[r²SCAN+rVV10] AgNiC4N4 (Cmcm, #63): maximum atom-resolved spin moment = 0.563 Bohr magnetons
[DFT-PBEsol] MnRb2CsO4 (I-4, #82): maximum atom-resolved spin moment = 1.458 Bohr magnetons
[vdW-DF2] Mn2Sr2OSe2F2 (I4/mmm, #139): maximum atom-resolved spin moment = 4.164 Bohr magnetons
[DFT-PBEsol] L12 TiCo3 (Pm-3m), -2.4% biaxial strain in the (110) plane: maximum atom-resolved spin moment = 0.177 Bohr magnetons
[DFT-PBEsol] NiCs2O2 (I4/mmm, #139): maximum atom-resolved spin moment = 1.200 Bohr magnetons
[BLYP] CaInFeF6 (P312): maximum atom-resolved spin moment = 4.092 Bohr magnetons
[MGGAC] MnGa2S4 (manganese thiogallate) (I-4, #82), -3% equibiaxial strain in (001): maximum atom-resolved spin moment = 4.437 Bohr magnetons
[DFT-HSE06] AlCuCsF6 (C2, #5), at the lattice parameters of CsAgAlF6: maximum atom-resolved spin moment = 0.845 Bohr magnetons
[r²SCAN+D3(BJ)] RuSrTeO6 (P312, #149), under 20 GPa: maximum atom-resolved spin moment = 1.250 Bohr magnetons
[r²SCAN+rVV10] IrRb4O4 (C2/m, #12): maximum atom-resolved spin moment = 1.353 Bohr magnetons
[SCAN] CrNa2OCl5 (Cm, #8): maximum atom-resolved spin moment = 1.227 Bohr magnetons
[DFT-PBEsol] InRuBa2O6 (Fm-3m, #225), +1.5% equibiaxial strain in (111) (remark: not the ground state): maximum atom-resolved spin moment = 1.624 Bohr magnetons, elastic strain energy = 5.077 meV atom⁻¹, half-trace of the in-plane stress tensor (compression negative) = 3.906 GPa
[HISS] MoPt2Se4Te2 (P-3m1): maximum atom-resolved spin moment = 2.402 Bohr magnetons
[LDA+U] FeCsF6 (R-3m, #166), at the lattice parameters of CsOsF6: maximum atom-resolved spin moment = 2.644 Bohr magnetons
[DFT (LDA)] VFeF6 (Fm-3m, #225) (remark: not the ground state): maximum atom-resolved spin moment = 3.782 Bohr magnetons
[optB88-vdW] wolframite-type nickel molybdate (P2/c, #13), -2% equibiaxial strain in (010) (remark: not the ground state): maximum atom-resolved spin moment = 1.510 Bohr magnetons [lab value: unstrained NiMoO4 (C2/m): ordered moment = 1.62 μB (for Ni, 1.5 K, neutron powder diffraction)]